UNCl (space group No. 129) / DFT-LDA / magnetization M 0.67 Bohr magnetons per atom
CO2 (space group P42/mnm) / HSE06+D3 / K0 6 GPa [lab value: CO2 (Pa-3): bulk modulus 8 GPa (from measured speeds of sound)]
Na3Sc3Ga2N6 (space group No. 174), (0001) plane strained biaxially by +0.8% / r²SCAN / strain-induced change in total energy 0.796 meV per atom / average in-plane stress (tensile positive) 1.293 GPa
Pt2NiGa (space group P4/mmm) / MS-B86bl / formation energy -0.50 eV/atom
Hf2SnS2Se4 (space group No. 156), at 2 GPa / HSE06+D3 / theoretical electronic band gap 0.96 eV
PbAgTeF (space group No. 129) / GGA-PBEsol / calculated density 8.812 g cm⁻³ / average nearest-neighbor distance 2.713 angstrom / cell length a 4.219 angstrom / c 9.777 angstrom / average nearest-neighbor distance at the 4-coordinate Pb site 2.559 angstrom
Cd3Be2Te5 (space group No. 44) / r²SCAN / average electron effective mass 0.14 m₀
Hg4As3P5 (space group P1) / r²SCAN / formation energy 0.03 eV/atom
NbPt2 (space group No. 227) / WC (remark: doubtful: it includes the strain energy of another functional's geometry) / formation energy -0.29 eV/atom
Cd5Sn3 (space group P4/mmm) / rev-vdW-DF2 / theoretical electronic band gap 0.00 eV
Fe9Mo3Co2 (space group No. 38) / r²SCAN (remark: doubtful) / electronic density of states near the Fermi level (within about 0.4 eV) 0.614 states/eV per atom / DOS spin polarization near EF 5.19 % / highest spin magnetic moment among all atomic sites 3.071 μB
RhAgPtNiAl4 (space group No. 47) / r²SCAN / electronic density of states near the Fermi level (within about 0.2 eV) 0.363 states/eV per atom
Ru4Rh3Co (space group Pm), +1.6% biaxial strain in the (001) plane / BEEF-vdW / theoretical electronic band gap 0.00 eV
RbNa2Ag3P2 (space group No. 166) / PBEsol+D3(BJ) / V/N 21.6 Å³ per atom
Cu2HgGeS3Se (space group No. 8) / GGA-PBEsol / formation energy -0.32 eV/atom
Ta2OsIr2NiZn2 (space group No. 115) / MS0 / electronic density of states near the Fermi level (within about 0.2 eV) 0.432 states/eV per atom
Y3TaO7 (space group No. 63), (010) plane strained biaxially by -2% / GGA-PBEsol / orientationally averaged effective hole mass (harmonic average) 1.768 m₀ / strain-induced change in total energy 11.44 meV per atom / average in-plane stress (tensile positive) -6.967 GPa
Al4PAsSb2 (space group I-42m) / SCAN / average electron effective mass 0.32 m₀
NbSn2 (space group No. 70) / GGA-PBEsol / θD from elastic constants 300.3 K
Te2BiAsCl2 (space group No. 8) / PET-MAD-S 1.6+D3(BJ) (machine-learned potential) / GH 12.42 GPa / E_VRH 31.11 GPa / Poisson's ratio (Voigt–Reuss–Hill average) 0.252
C4H2N10O7 (space group No. 7), at 6 GPa / DFT-LDA / orientationally averaged effective hole mass (harmonic average) 2.788 m₀
MnFeNi6 (space group No. 123), at 2 GPa / MEAM (force field) / V/N 11.1 Å³ per atom
Ti2WAl2 (space group C2/m), at 5 GPa / HSE / theoretical electronic band gap 0.00 eV
Fe3CoPtNi7 (space group No. 47), (001) plane strained biaxially by -0.5% / EAM (force field) / V/N 11.2 Å³ per atom
CH4N2Te (space group No. 18), at 0.5 GPa / r2SCAN+D3(BJ) / V/N 13.2 Å³ per atom
Bi2Se3 (space group P21/m) / optB88-vdW / V/N 31.2 Å³ per atom [lab value: Bi2Se3 (R-3m): volume 28.38 Å³/atom (diffraction)]
Y2Ni2CGe2 (space group C2/m) / MACE-MPA-0 (machine-learned potential) / K0 110 GPa
KBaAs (space group F-43m), on the lattice of KBaSb / SOGGA / GH 8.19 GPa / E_VRH 19.89 GPa / elastic tensor component C11 32.16 GPa / elastic tensor component C12 1.37 GPa / elastic tensor component C44 5.21 GPa
LuLi4 (space group No. 87) / GGA-PBEsol / electronic density of states near the Fermi level (within about 0.2 eV) 0.631 states/eV per atom / GH 10.27 GPa / E_VRH 26.41 GPa / elastic tensor component C11 36.01 GPa / elastic tensor component C12 8.22 GPa / elastic tensor component C13 15.38 GPa
MgSn2Sb2 (space group No. 166) / PET-MAD-S 1.6 (machine-learned potential) / elastic tensor component C44 23.06 GPa / Poisson's ratio (Voigt–Reuss–Hill average) 0.266 / isotropic aggregate VP 3.516 km/s / polycrystalline shear wave velocity 1.986 km/s / θD from elastic constants 215.3 K
alpha-Hg2MoO4 (space group No. 15) / r²SCAN / V/N 16.5 Å³ per atom
Ru5Au (space group P4/mmm) / r²SCAN / elastic tensor component C33 387.2 GPa / elastic tensor component C44 146.3 GPa / Poisson's ratio (Voigt–Reuss–Hill average) 0.286 / isotropic aggregate VP 5.806 km/s / polycrystalline shear wave velocity 3.177 km/s / θD from elastic constants 435.5 K